Calculated properties

TaNbMoMn in F-43m by r2SCAN -> average atomic basin volume of tantalum from Bader analysis 15.7 Å³, average atomic basin volume of niobium from Bader analysis 14.5 Å³, average atomic basin volume of molybdenum from Bader analysis 17.9 Å³, average atomic basin volume of manganese from Bader analysis 14.2 Å³
ZnGa8Al6 in P-3 by r2SCAN -> atomic volume 18 Å^3/atom
Y6Te2S in C2/m by r²SCAN+rVV10 -> elastic tensor component C11 86.6 GPa, elastic tensor component C12 46.3 GPa, elastic tensor component C13 41.9 GPa, elastic tensor component C22 116 GPa, elastic tensor component C23 45.9 GPa, elastic tensor component C33 116 GPa
Sr4MnAs4 in P42/nmc by r²SCAN+rVV10 -> G-modulus 24.5 GPa, modulus of elasticity 62.4 GPa, negative ratio of transverse to axial strain 0.28, crystal density 4.50 g/cm³, bulk modulus 46.3 GPa, AU 0.37
BaSrBr2F2 in P4mm by HSE06 -> theoretical lowest direct bandgap 6.09 eV, theoretical Eg^SOC 5.90 eV, theoretical min. direct gap (incl. SOC) 5.90 eV
MgPt2In in P4/mmm by r2SCAN -> worst-axis ρ0λ 17.1 ×10⁻¹⁶ Ω m²
Bi2O2(BO3) in Cmc21 by r2SCAN -> worst-axis ρ0λ 94.3 ×10⁻¹⁶ Ω m²
Cs2CdThO4 in P2/m by r2SCAN -> conduction-band effective mass along b 0.34 mₑ, effective electron mass at 12° to the a* axis 0.38 mₑ, electron effective mass along a direction 12° from [001] 0.42 mₑ
ScIr3B4 in P63/m by r2SCAN -> Sc 3d electron count per atom (filled states) 1.9, centroid of the occupied Sc 3d PDOS (EF = 0) -3.73 eV, Ir 5d electron count per atom (filled states) 7.8, centroid of the occupied Ir 5d PDOS (EF = 0) -4.19 eV, B 2p electron count per atom (filled states) 2.5, centroid of the occupied B 2p PDOS (EF = 0) -5.43 eV
Ta5Mn4Pd in P4/mmm by r2SCAN -> total DOS at the Fermi energy calculated with SOC 0.31 per eV per atom
NbMoAl6 in P4/mmm by r2SCAN -> σ_abs/V for a small spherical nanoparticle in water at λ = 400–700 nm 6.4 μm²/μm³, σ_abs/V for a small spherical nanoparticle in water at λ = 700–1350 nm 2.5 μm²/μm³
Ba2Au6GaBi in C2/m by r2SCAN -> Vzz at the Ba nucleus 2.28 ×10²¹ V/m², asymmetry parameter of the electric field gradient at Ba 0.65, magnitude of e²qQ/h at the Ba site 13.0 MHz, highest nuclear quadrupole resonance frequency of barium 6.94 MHz, Vzz at the Ga nucleus 6.22 ×10²¹ V/m², asymmetry parameter of the electric field gradient at Ga 0.61
PbScInBr6 in P312 by r²SCAN+rVV10 -> distance to the convex hull 44 meV per atom, cohesive energy per atom 3.44 eV/atom, crystal density 4.47 g/cm³, formation energy E_f calculated with spin–orbit coupling (SOC) -1.309 eV/atom
TlCuTiSe3 in P21/m by r2SCAN -> average atomic basin volume of thallium from Bader analysis 30.1 Å³, average atomic basin volume of copper from Bader analysis 13.1 Å³, average atomic basin volume of titanium from Bader analysis 9.8 Å³, average atomic basin volume of selenium from Bader analysis 28.7 Å³
Hf6RuSn2 in P-62m by r2SCAN -> average atomic basin volume of hafnium from Bader analysis 17.8 Å³, average atomic basin volume of ruthenium from Bader analysis 25.4 Å³, average atomic basin volume of tin from Bader analysis 28.6 Å³
La6CuSn2 in P-62m by r2SCAN -> Vzz at the Cu nucleus 1.67 ×10²¹ V/m², asymmetry parameter of the electric field gradient at Cu 0.00, magnitude of e²qQ/h at the Cu site 8.87 MHz, highest nuclear quadrupole resonance frequency of copper 4.44 MHz, Vzz at the Sn nucleus -2.32 ×10²¹ V/m², asymmetry parameter of the electric field gradient at Sn 0.01
BaCaTa2O7 in Immm by r2SCAN -> mean atoms-in-molecules (AIM) charge on Ba 1.64 e, mean atoms-in-molecules (AIM) charge on Ca 1.63 e, mean atoms-in-molecules (AIM) charge on Ta 3.02 e, mean atoms-in-molecules (AIM) charge on O -1.33 e
Hf3Fe2In3 in P-62m by r2SCAN -> dNN(Hf–Fe) 2.73 Å, dNN(Fe–In) 2.84 Å
SrGeO3 in P-1 by r2SCAN -> K0 72 GPa; vs experiment: SrGeO3 (Pm-3m): bulk modulus = 194 GPa (powder X-ray diffraction in a diamond anvil cell)
beta-Yb2Si2O7 by r2SCAN -> average atomic basin volume of ytterbium from Bader analysis 12.8 Å³, average atomic basin volume of silicon from Bader analysis 2.7 Å³, average atomic basin volume of oxygen from Bader analysis 15.4 Å³
CH10AlFN2O6P2 in Cmcm by r²SCAN+rVV10 -> CBM effective mass 0.58 mₑ
Co2NiPd in P4/nmm by r2SCAN -> reflectance (λ = 450 nm) 64 %, reflectance (λ = 550 nm) 66 %, reflectance (λ = 633 nm) 70 %, reflectance (λ = 650 nm) 70 %
TaVO5 in P4/n by r²SCAN shifted to the HSE06 gap -> refractive index extrapolated to infinite wavelength 2.21, high-frequency relative permittivity 4.87, refractive index at 589 nm 2.30, birefringence in the long-wavelength limit 0.062, birefringence Δn at 589 nm 0.080, V-number 18
Ca2Pt3AgGa4 in P-4m2 by r2SCAN -> Vzz at the Ca nucleus 1.42 ×10²¹ V/m², asymmetry parameter of the electric field gradient at Ca 0.30, magnitude of e²qQ/h at the Ca site 1.40 MHz, highest nuclear quadrupole resonance frequency of calcium 0.297 MHz, Vzz at the Ag nucleus 8.24 ×10²¹ V/m², asymmetry parameter of the electric field gradient at Ag 0.00